Calculations on Al₃Sc₅N₈ (R3̄m, no. 166) with DFT-PBEsol yield a calculated energy band gap of 0.36 eV.
With DFT-r2SCAN, we obtain for Li2TaNbO6 (P4/mmm) a calculated energy band gap of 2.12 eV.
Calculations on TiHfO₄ (P2₁/m, no. 11) with DFT-PBE yield a calculated energy band gap of 2.77 eV. Experiment gives TiHfO4 (orthorhombic, Pbcn) an optical gap of 3.42 eV (film, annealed, indirect allowed transition, XPS Hf:Ti 0.38:0.62, optical absorption).
Calculations on Ba2MgF6 (P-3m1) with DFT-PBE yield a calculated energy band gap of 5.11 eV.
With HSE06@PBE, we obtain for SnSi₂Ge₃ (Cc, no. 9) a calculated energy band gap of 0.94 eV.
With DFT-r2SCAN, we obtain for BiCuCe (F4̄3m, no. 216) a calculated energy band gap of 0.00 eV.
Calculations on Ga₂TeSe (P6̄m2, no. 187) (+1% uniaxial strain parallel to [112̄0]) with PBE+D3(BJ) (remark: doubtful: the gap is so narrow that the bands may be crossed or inverted) yield a calculated energy band gap of 0.09 eV. As measured, GaTe0.5Se0.5 (alloy, monoclinic, C2/m) has a band gap of 1.8 eV (nanostructure, photoluminescence).
With DFT-PBE, we obtain for AlTi₃N₄ (C2/m, no. 12) a calculated energy band gap of 0.00 eV.
Calculations on Al₂S₃ (Cc, no. 9) with GW (G0W0@PBE) yield a calculated energy band gap of 4.37 eV. Experimentally, Al2S3 (α, P61) has a band gap of 4.1 eV (300 K).
Calculations on stannite Cu2HgSiTe4 (I-42m) (-1.2% biaxial strain in the (001) plane) with PBEsol+D3 (remark: doubtful: the gap is so narrow that the bands may be crossed or inverted) yield a calculated energy band gap of 0.10 eV.
Calculations on ZrWS₃Se (P3m1, no. 156) (under an applied pressure of 6 GPa) with MS2 yield a calculated energy band gap of 0.00 eV.
Calculations on SnZrPb₂O₆ (P4/mmm, no. 123) with DFT-r2SCAN yield a calculated energy band gap of 2.73 eV.
Calculations on LaNbO4 (P-4m2) with B3LYP yield a calculated energy band gap of 3.04 eV. In experiments on LaNbO4 (monoclinic fergusonite, C2/c), the band gap is 4.35 eV (powder, UV-vis diffuse reflectance).
With HSE06@PBE, we obtain for wurtzite AlAs (P6₃mc, no. 186) a calculated energy band gap of 2.36 eV. As measured, AlAs (F-43m) has a band gap of 2.16 eV (approximate).
With HSE06@PBE, we obtain for 3R-MoTe₂ a calculated energy band gap of 1.11 eV. Experiment gives MoTe2 (phase not stated) a band gap of 1.0 eV (bulk).
With DFT-r2SCAN, we obtain for TiZrO4 (R-3m) (at 20 GPa) a calculated energy band gap of 2.29 eV. Experimentally, TiZrO4 (alloy, Pbcn) at ambient pressure has a band gap of 3.65 eV (diffuse reflectance at room temperature).
With DFT (LDA), we obtain for Ga₃InTe₄ (P3m1, no. 156) (at the lattice parameters of InGa₃Se₄) a calculated energy band gap of 0.00 eV.
With AM05, we obtain for V₂CuAuSe₄ (P6̄m2, no. 187) a calculated energy band gap of 0.00 eV.
With DFT-r2SCAN, we obtain for a two-dimensional (2D) nanosheet of PtSnSe₄ (uniaxial strain of +1.2% in the sheet plane, transverse to the shortest primitive vector) a calculated energy band gap of 1.08 eV.
Calculations on PbSn₂Si₅ (Pm, no. 6) (biaxially strained by +3.6% in the (001) plane, cell otherwise fixed) with LAK yield a calculated energy band gap of 0.00 eV.
Calculations on GaIn₂NAs₂ (Imm2, no. 44) with DFT-PBE yield a calculated energy band gap of 0.00 eV.
Calculations on HfWS₄ (P3̄m1, no. 164) (at the lattice parameters of WMoS₄) with rev-vdW-DF2 yield a calculated energy band gap of 0.00 eV.
Calculations on Zn₂HgCd₃S₆ (Cm, no. 8) (+2.4% uniaxial strain parallel to [100]) with HSE06@PBE yield a calculated energy band gap of 1.81 eV.
Calculations on a two-dimensional (2D) nanosheet of GeSe (biaxial strain ε∥ = +3.2%) with HSE06@PBE yield a calculated energy band gap of 1.56 eV.
Calculations on WTa₂S₆ (Cm, no. 8) (+2% (001) biaxial strain) with PBE+D3(BJ) yield a calculated energy band gap of 0.00 eV.
Calculations on SiGe (Pmma, no. 51) (+2% (010) biaxial strain) with HSEsol yield a calculated energy band gap of 0.57 eV. As measured, Si0.5Ge0.5 (alloy, amorphous) has an optical gap of 1.43 eV (film, hydrogenated a-Si,Ge:H, about 50 at.% Ge, magnetron sputtered, Tauc plot).
Calculations on SnHg₂F₆ (P3̄1m, no. 162) with DFT-r2SCAN yield a calculated energy band gap of 0.79 eV.
With SCAN, we obtain for Hf₃W₂C₅ (I4̄m2, no. 119) a calculated energy band gap of 0.00 eV.
Calculations on PbSnSi₆ (P4̄2m, no. 111) with B3PW91 yield a calculated energy band gap of 0.75 eV.
Calculations on TiHfPb₂O₆ (R3m, no. 160) with GW (G0W0@PBE) (remark: doubtful: differences from other cells or methods may come from unequal k-meshes, smearings or other settings) yield a calculated energy band gap of 3.79 eV.
Calculations on SnReTe4 (P-6m2) (at 3 GPa) with HSEsol yield a calculated energy band gap of 0.00 eV.
Calculations on Ca₅Cl₂Br₈ (P4/n, no. 85) (at the lattice parameters of Sr₅Cl₂Br₈) with HSE06@PBE yield a calculated energy band gap of 5.44 eV.